Crystal & Space group & Method & Birefringence Δn & Refr. index & measured \\
\hline
LiBe2F5 & C2/c & r2SCAN, of the electrons alone, at long wavelengths & 0.006 & 1.334 & - \\
Ba2 H3 N1 O6 & P-62m, No. 189 & r2SCAN, of the electrons alone, at long wavelengths & 0.050 & 1.667 & size of the birefringence 0.08 (at 589.6 nm, retardation in a polarizing microscope) \\
ordered Rb$_{0.8}$K$_{1.2}$TlCl$_{3}$ & P4/mmm, No. 123 & r2SCAN, of the electrons alone, at long wavelengths & 0.074 & 1.794 & - \\
Cd1 Na2 Sn1 Te4 & I-42m, No. 121 & r2SCAN, of the electrons alone, at long wavelengths & 0.504 & 2.925 & - \\
K1 Sb2 Te4 Tl1 & R-3m, No. 166 & r2SCAN, of the electrons alone & 1.516 & 4.146 & - \\
Ca1 Nb1 O6 V1 & P1, No. 1 & r2SCAN, of the electrons alone & 0.287 & 2.098 & - \\
F4 O3 Ta2 & P4/m, No. 83 & HSE06, of the electrons alone, at long wavelengths & 0.030 & 1.604 & - \\
Ag1 Cd1 Se2 Tl1 & P3m1, No. 156 & r2SCAN, of the electrons alone, at long wavelengths & 0.015 & 3.062 & - \\
Cs2PdI6 & I4/mmm & r2SCAN, of the electrons alone, at long wavelengths & 1.444 & 2.888 & - \\
Na$_{2}$SO$_{4}$-V & - & r2SCAN, of the electrons alone, at long wavelengths & 0.015 & 1.486 & size of the birefringence 0.015 (thenardite, single crystal, at 589 nm), refractive index 1.477 (thenardite, at 589 nm) \\
Cl1 I2 K1 & P2/m, No. 10 & r2SCAN, of the electrons alone, at long wavelengths & 1.205 & 2.067 & - \\
Be1 Li1 Sb1 & F-43m, No. 216 & HSE06, of the electrons alone, at long wavelengths & 0.000 & 3.350 & - \\
Br6 Cl2 Ta1 Tl1 & P-1, No. 2 & r2SCAN, of the electrons alone, at long wavelengths & 0.525 & 2.214 & - \\
Cs1 F6 Hf1 Na1 & P6$_{3}$mc, No. 186 & r2SCAN, of the electrons alone, at long wavelengths & 0.002 & 1.394 & - \\
Te2 W1 & P6$_{3}$/mmc, No. 194 & HSE06+D3, of the electrons alone, at long wavelengths & 0.828 & 3.920 & - \\
Bi1 Ge2 Se6 Tl1 & P1, No. 1 & r2SCAN, of the electrons alone & 0.425 & 2.926 & - \\
B2 O9 S2 & C2, No. 5 & r2SCAN, of the electrons alone, at long wavelengths & 0.037 & 1.610 & - \\
KTlTe2 & I4/mcm & r2SCAN, of the electrons alone & 0.767 & 3.191 & - \\
orthorhombic PbO & - & r2SCAN, of the electrons alone, at long wavelengths & 0.173 & 2.490 & size of the birefringence 0.2 (massicot, at 671 nm, greatest minus least index, Li light), refractive index 2.61 (mineral optics) \\
B1 F6 K1 Na2 & I-4m2, No. 119 & r2SCAN, of the electrons alone, at long wavelengths & 0.001 & 1.347 & - \\
Nb1 O6 V1 Zn1 & Cm, No. 8 & r2SCAN, of the electrons alone & 0.237 & 2.255 & - \\
PdGeS & P213 & r2SCAN, of the electrons alone, at long wavelengths & 0.000 & 5.007 & - \\
NaCuHfSe3 & Cmcm & r2SCAN, of the electrons alone, at long wavelengths & 0.902 & 2.996 & - \\
Li2 O3 Si1 & Cmc2$_{1}$, No. 36 & r2SCAN, of the electrons alone, at long wavelengths & 0.023 & 1.603 & refractive index 1.591 (at 589 nm, middle principal value) \\